Crystal  Space group  Case  Theory  Remark  Result  experiment
WReO6  P4/mmm  O-site Cl (next to 2 W), 16.7% Cl  DFT (PBEsol)  -  lattice parameter a 5.296 angstrom; lattice parameter c 4.697 angstrom; doped-site bond distance d_avg, averaged over the 2 nearest neighbours 2.348 angstrom; volumetric strain based on volume per atom 21.25 %  -
HfSnS4  -  sheet  DFT (PBE)  -  lattice parameter a 3.660 angstrom; unit-cell parameter b 6.434 angstrom; mean distance to the closest neighbouring atom 2.562 angstrom; vertical distance between the top and bottom atoms 2.927 angstrom; average distance between S and its 3 nearest neighbours 2.582 angstrom  -
AgCuAl2  P-6m2  -  DFT (PBEsol)  doubtful: the k-mesh, or the interpolation on it, may be too coarse  lattice parameter a 2.850 angstrom; lattice parameter c 8.389 angstrom  -
MgZn2S3  R3m  -  DFT (PBEsol)  -  lattice parameter a 3.847 angstrom; lattice parameter c 28.42 angstrom  -
ZnO  -  (100) film, about 11 Å thick  DFT (PBEsol)  -  lattice parameter a 3.240 angstrom; unit-cell parameter b 5.516 angstrom; mean distance to the closest neighbouring atom 1.899 angstrom; vertical distance between the top and bottom atoms 8.861 angstrom  -
Bi2Pd  I4/mmm  -  r²SCAN+D3(BJ)  -  lattice parameter a 3.363 angstrom; lattice parameter c 12.99 angstrom  a = 3.369, c = 12.98 Å (tetragonal beta phase, single crystal, X-ray diffraction)
Al4Te2SeS  P3m1  Al-site Ge (site 2 of 4), 1 in 16  PBE+D3(BJ)  -  lattice parameter a 3.869 angstrom; lattice parameter c 16.35 angstrom; doped-site bond distance d_avg, averaged over the 4 nearest neighbours 2.542 angstrom; volumetric strain based on volume per atom -0.220 %  -
NbWCSi  Pmm2  Si-site Ga, 1 in 8  DFT (PBEsol)  -  lattice parameter a 2.842 angstrom; unit-cell parameter b 2.862 angstrom; lattice parameter c 6.613 angstrom; doped-site bond distance d_avg, averaged over the 10 nearest neighbours 2.784 angstrom; volumetric strain based on volume per atom 0.531 %  -
HfSeS  P-3m1  Se-site I (site 1 of 2), 1 in 16  r²SCAN+D3(BJ)  -  lattice parameter a 3.692 angstrom; lattice parameter c 24.36 angstrom; doped-site bond distance d_avg, averaged over the 3 nearest neighbours 2.933 angstrom; volumetric strain based on volume per atom 0.694 %  -
A15 V3Si  Pm-3n  -  DFT (PBE)  -  lattice parameter a 4.702 angstrom  a = 4.728 Å (A15)
BaSrRu2O6  Imm2  -  DFT (PBE)  -  lattice parameter a 5.663 angstrom; unit-cell parameter b 7.997 angstrom; lattice parameter c 5.704 angstrom  -
PbZr3O4F6  Fm-3m  -  DFT (PBEsol)  -  lattice parameter a 10.90 angstrom; density 6.756 g/cc; mean distance to the closest neighbouring atom 2.179 angstrom; average distance between Pb and its 4 nearest neighbours 2.528 angstrom  -